First-principles data

Calculations on monoclinic WCl4 (C2/m, monoclinic) with HSE06 hybrid DFT yield a volume of 28.6 Å³ per atom.

With HSE06 hybrid DFT, we obtain for In4Se3 (Pnnm) a volume of 28.9 Å³ per atom.

With HSE06, corrected for spin-orbit coupling, we obtain for tetragonal BiOBr a calculated least direct gap of 3.29 eV. Measurements on it find a smallest direct gap of 3.0 eV (293 K, optical absorption).

With r2SCAN meta-GGA, we obtain for Cs2SnI6 (Fm-3m) (remark: without LO-TO splitting) a highest zone-center phonon frequency of 158 cm⁻¹.

With MS2, we obtain for zircon-type YbVO4 a volume of 12.9 Å³ per atom. Measurements on it find a volume of 12.87 Å³/atom (diffraction).

Calculations on zinc-blende BeTe (at the r2SCAN geometry) with DFT (PBEsol) (remark: on the structure from r²SCAN) yield an electronic permittivity of 7.48. Measurements on it find an electronic permittivity of 7 (zinc blende, 298 K, infrared reflection).

With r2SCAN0, we obtain for orthorhombic RbCuZrSe3 (Cmcm, orthorhombic) a lattice constant a of 3.910 Å, a lattice constant b of 15.282 Å and a lattice constant c of 10.217 Å. Experiment gives it a = 3.895 Å (single crystal, 293 K, single-crystal X-ray diffraction, on the paper's own axes).

With r2SCAN's gap plus its shift to 300 K, by r2SCAN's harmonic phonons, and in part a learned potential's expansion of a structure that it relaxed and DFT didn't, we obtain for alpha-SrAl2O4 (at the r2SCAN geometry) a calculated band gap of 4.01 eV. Experimentally, it has a band gap of 6.5 eV.

Calculations on orthorhombic CsCdAuS2 (Cmme, orthorhombic) with vdW-DF3-opt2 yield a lattice constant a of 6.554 Å, a lattice constant b of 13.809 Å and a lattice constant c of 6.114 Å. When it is measured, a = 6.583, b = 14.055, c = 6.037 Å (diffraction, on the paper's own axes).

Calculations on diamond cubic Si (Fd-3m) with r2SCAN+D3 yield a volume of 19.9 Å³ per atom. When it is measured, the volume is 20.02 Å³/atom (298 K, diffraction).

Calculations on hexagonal close-packed Ti with vdW-DF-cx yield a bulk modulus of 119 GPa. When Ti (P63/mmc) is measured, the bulk modulus is 107 GPa (hcp, polycrystal).

Calculations on scheelite-type CaMoO4 with vdW-DF2 yield a calculated least direct gap of 3.18 eV. Experimentally, it has a band gap of 4.76 eV (single crystal, optical absorption edge).